Simulation summary

## SnGe₁₇As₂ (I4̄, No. 82)
r²SCAN+rVV10 results
computed energy gap: 0.39 eV

## Ni₂IrPt₂ (P6₃/mmc, No. 194)
r2SCAN meta-GGA results
shear modulus G: 104 GPa
Young's modulus E: 273 GPa

## Ta₃Co₂Ni₄ (I4/mmm, No. 139)
r2SCAN meta-GGA results
shear modulus G: 90 GPa
Young's modulus E: 237 GPa

## Er₂RhSi₃ (P6₃/mmc, No. 194)
r2SCAN meta-GGA results
V/N: 18.5 Å³/atom
measured: volume = 18.42 Å³/atom (diffraction)

## Tm₃Rh₄Ge₁₃ (110) surface (Pm3̄n, No. 223)
r2SCAN meta-GGA results
surface energy: 1.03 J/m2

## Zn₈B₁₂O₂₅ (P4̄3m, No. 215)
r²SCAN+rVV10 results
V/N: 9.0 Å³/atom

## Sc₄Ru₃Ga (100) surface (Im3̄m, No. 229)
r2SCAN meta-GGA results
r2SCAN E_ads(CH₄, molecular): -0.14 eV

## KGdHfO4 (P-421m)
HSE06 hybrid DFT results
computed smallest direct gap: 5.35 eV

## Th₅Sn₂As₄N₄ (R3̄m, No. 166)
r²SCAN+rVV10 results
K_0: 90 GPa

## Sr3Y2Ge3O12 (Ia-3d)
HSE06 hybrid DFT results
computed energy gap: 5.06 eV

## Mn₇Al₆B₂₈ (P6/m, No. 175)
r2SCAN meta-GGA results
shear modulus G: 134 GPa
Young's modulus E: 322 GPa

## RhBi₃ (Im3̄, No. 204)
r²SCAN+rVV10 results
V/N: 28.2 Å³/atom

## Pd₂Pt₅Bi (100) surface (I4/mmm, No. 139)
r²SCAN+rVV10 results
surface energy: 1.80 J/m2

## Cu₂HgGeSe₃S (010) surface (Cm, No. 8)
r2SCAN meta-GGA results
remark: on (010), next to Cu
r2SCAN H₂* dissociation barrier: 0.79 eV
kinetic barrier to dissociative adsorption of H₂ gas with the r2SCAN meta-GGA: 0.73 eV
r2SCAN TS energy for H₂ dissociation relative to the gas-phase molecule and clean surface: 0.73 eV

## Al₄AsP₃ (P4̄3m, No. 215)
r2SCAN meta-GGA results
net magnetic moment μ: 0.00 μB/atom

## CrTi23O48 (P1), element: O
r2SCAN meta-GGA results
formation energy of a surface O vacancy: 4.20 eV